Simulation summary

Crystal  Space group  System  observed  Method  Result
K2Al2Sb2O7  P-3m1  -  -  r2SCAN+rVV10  modulus of elasticity in shear 28 GPa; E-modulus 72 GPa
BeO (beryllium monoxide)  P42/mnm  -  volume 6.97 Å³/atom (diffraction)  hybrid DFT (HSE06)  volume 7.1 A^3/atom
AgHgVO4  Cmcm  -  AgHgVO4 (C2): volume 14.04 Å³/atom (293 K, diffraction)  DFT (r2SCAN)  volume 14.6 A^3/atom
NaYB8  Cmmm  -  -  DFT (r2SCAN)  D_calc 3.24 g/cc; atomization energy per atom 5.83 eV per atom; density of states at the Fermi energy 0.12 per eV per atom
δ-aluminium oxide hydroxide  Pmn21  -  density 3.533 g/cm³ (δ)  r2SCAN+rVV10  D_calc 3.56 g/cc; decomposition energy (negative if stable) 22 meV per atom; atomization energy per atom 5.47 eV per atom
LiTaO2  P63/mmc  -  -  r2SCAN, of the electrons alone  refractive index 2.715; Δn 1.156
Ba2AgO3  Immm  -  -  hybrid DFT (HSE06)  Heyd–Scuseria–Ernzerhof (HSE06) energy gap E_g 1.25 eV
Na2CuPd2O4  Cm  -  -  DFT (r2SCAN)  formation energy -0.99 eV per atom
Th6Ni5Bi4Sb4  I-4  -  -  DFT (r2SCAN)  calculated minimum direct band gap 0.72 eV
PbF2  P-62m  -  PbF2 (PbCl2 type, Pnma): cohesive energy 244.2 kcal/mol, or 3.53 eV per atom; PbF2 (phase not stated): density 8.37 g/cm³ (given as specific gravity)  r2SCAN+rVV10  D_calc 8.87 g/cc; decomposition energy (negative if stable) 14 meV per atom; atomization energy per atom 4.17 eV per atom
Li2Pd2Sn  R3m  -  -  DFT (r2SCAN)  formation energy -0.58 eV per atom
MnPt5P  P4/mmm  -  -  DFT (r2SCAN)  formation energy -0.54 eV per atom
Li2MgTi3O8  R-3m  ion: Li, by: vacancy, directions: 1  -  r2SCAN+U (on a learned potential's structures, which DFT didn't relax again where its forces were small, with any size correction from that potential's own relaxations)  Li vacancy migration barrier 0.53 eV
Zr5SiSb3  P63/mcm  -  -  DFT (r2SCAN)  exothermicity of the H2 uptake reaction 0.69 eV per molecule; first-step H2 uptake by mass 0.24 %
walstromite (BaCa2Si3O9)  -  -  -  G0W0 from r2SCAN, before the exciton  calculated G0W0 band gap without excitonic effects 7.83 eV
TlNO3 (thallium mononitrate)  Pnma  -  TlNO3 (orthorhombic, Pnma): density 5.55 g/cm³  r2SCAN+rVV10  D_calc 5.94 g/cc; decomposition energy (negative if stable) 7 meV per atom; atomization energy per atom 3.77 eV per atom